Computed values

crystal & symmetry & case & method & cell volume per atom [Å³ per atom] & measured \\
\hline
inverse perovskite InSc3C & - & - & DFT (r2SCAN) & 18.7 & - \\
zinc-blende GaSb & F-43m & +1% biaxial strain in the (110) plane & DFT (PBEsol) & 28.9 & - \\
γ-copper(I) bromide & F-43m, cubic & at 1.5 GPa & PBE+D3 & 22.2 & CuBr (F-43m) at ambient pressure: volume 23.09 Å³/atom (diffraction) \\
rutile ruthenium dioxide & - & - & DFT (LDA) & 10.1 & volume 10.46 Å³/atom (diffraction) \\
AuCaAs & F-43m, cubic & - & DFT (LDA) & 21.9 & - \\
rocksalt magnesium selenide & Fm-3m, cubic & - & DFT (r2SCAN) & 20.4 & - \\
zincblende boron arsenide & - & at 2.5 GPa & GFN1-xTB (tight binding) & 12.9 & BAs (F-43m) at ambient pressure: volume 13.63 Å³/atom (diffraction) \\
CsCl-type GaRu & - & at 4.5 GPa & PET-MAD-S 1.6 (machine-learned potential) & 13.2 & GaRu (Pm-3m) at ambient pressure: volume 13.64 Å³/atom (diffraction) \\